Computed values

crystal  space group  system  theory  remark  average volume per atom [Å3/atom]  experiment
TiNi2Pd  P4/mmm  -  SevenNet-0 (machine-learned potential)  doubtful: it relaxed to a cell whose proportions differ from the given one's by over 8%  12.8  -
HfWTi3C5  R3m  at 2 GPa  PET-MAD-S 1.6 (machine-learned potential)  -  10.6  -
W3Sn  Pm-3n  -  hybrid DFT (HSE06)  -  16.6  -
PdSnF6  R-3m  -  N12  -  12.9  -
inverse perovskite Ti3InN  -  (111)-plane biaxial strain: +2.4%  PBEsol+U  -  14.8  -
In4AlPSb4  R3m  -  DFT-PBEsol  -  31.6  -
Pt5Ru  Cmmm  -  PET-OMat-S (machine-learned potential)  -  15.3  -
Ti2Ag5  R-3m  at 12 gigapascals  EAM (force field)  -  15.8  -
MgFeCu2N  P4/mmm  -  TM  -  11.8  -
TiSn2  Fddd  -  DFT-PBEsol  -  21.6  -
C2H8FN4O4P  Cc  at 4.5 gigapascals  PET-MAD-S 1.6+D3(BJ) (machine-learned potential)  -  7.8  C2H8FN4O4P (Cc) at ambient pressure: volume = 9.40 Å³/atom (120 K, diffraction)
PtPdTe3Se  P3m1  -  vdW-DF3-opt2  -  23.7  -
carbon ditelluride  P42/mnm  at 0.5 gigapascals  r2SCAN+D3(BJ)  -  33.9  -
CsZnP  P-6m2  -  r2SCAN0+SOC  -  28.2  -
HfPd2In  P4/mmm  -1.5% uniaxial strain along [100]  MS-PBEl  -  17.9  -
In2WBr6  Fm-3m  -  hybrid DFT (HSE06)  -  31.1  -